At the LDA level, Bi2Te3-type In₂Te₃ in R3̄m, no. 166 (remark: without LO-TO splitting) shows a highest-frequency Γ mode without LO–TO splitting of 146 cm-1.

At the vdW-DF2 level, hexagonal GaPtCa in P6₃/mmc, no. 194 shows a mean density of states in a window of roughly ±0.2 eV centred on EF of 0.662 states/eV per atom.

At the r2SCAN+D3(BJ) level, rock-salt CaO in Fm-3m (-1.6% uniaxial strain along [110]) shows a V/N of 13 Å3/atom. In experiments on unstrained CaO (Fm-3m), the volume is 13.92 Å³/atom (298 K, diffraction).

According to HSE06, rhombohedral GaZnNiSr in R3m, no. 160 has a formation energy per atom of -0.3 eV per atom.

According to r²SCAN, tetragonal TiHfO₄ in I4₁/amd, no. 141 (constrained to the HfSiO₄ lattice) has a computed band gap Eg of 4.6 eV. As measured, TiHfO4 (orthorhombic, Pbcn) has an optical gap of 3.42 eV (film, annealed, indirect allowed transition, XPS Hf:Ti 0.38:0.62, optical absorption).

According to LDA, pyrite-type RuS₂ (under 3 GPa) has a V/N of 14 Å3/atom. Measurements on RuS2 (Pa-3) at ambient pressure find a volume of 14.72 Å³/atom (diffraction).

According to PET-MAD-S 1.6+D3(BJ) (machine-learned potential), cubic GaOsNbSr in F4̄3m, no. 216 has a formation energy per atom of 0.3 eV per atom.

According to G0W0+BSE, monoclinic HgMgS₂ in C2/m, no. 12 (constrained to the MgHgSe₂ lattice) has an EB of the lowest-lying direct exciton of 0.281 eV.